Simulation summary

Crystal & Symmetry & Case & Functional & Remark & Result & lab value \\
\hline
Y3In5N8 & Cmm2 & ε_biax = -2.4% in the (001) plane & DFT-LDA & - & longest distance from N to its first shell of neighbours 2.377 Å; strain normal to the (001) plane 1.715 % & - \\
WTa6 & Fmmm & - & r2SCAN+rVV10 & - & volume 17.7 Å³/atom & - \\
MoSTe & R3m & -1.5% biaxial strain in the (0001) plane & PET-OMAD-S+D3(BJ) (machine-learned potential) & - & lowest optical phonon at the zone centre (negative if imaginary) 147.3 cm⁻¹ & - \\
CoNiAl2 & P4/mmm & +2.4% biaxial strain in the (100) plane, other dimensions held & GGA-PBE & - & density of states within about 0.2 eV of the Fermi level 0.580 states/eV per atom; mean Fermi velocity 3.767 10⁵ m/s & - \\
SiC & R-3m & - & GFN1-xTB (tight binding) & - & volume 11.7 Å³/atom & SiC (24-layer polytype, R3m): volume = 10.37 Å³/atom (diffraction) \\
SrPbCuO3 & Imm2 & - & MACE-MPA-0 (machine-learned potential) & - & volume 15.3 Å³/atom & - \\
Fe2SSe & P4/nmm & ε_biax = -3% in the (001) plane & PW91 & doubtful & density of states within about 0.2 eV of the Fermi level 0.706 states/eV per atom & - \\
Sr2HfTiO6 & P4/mmm & at 4 GPa & GGA-PBEsol & - & volume 12.6 Å³/atom & - \\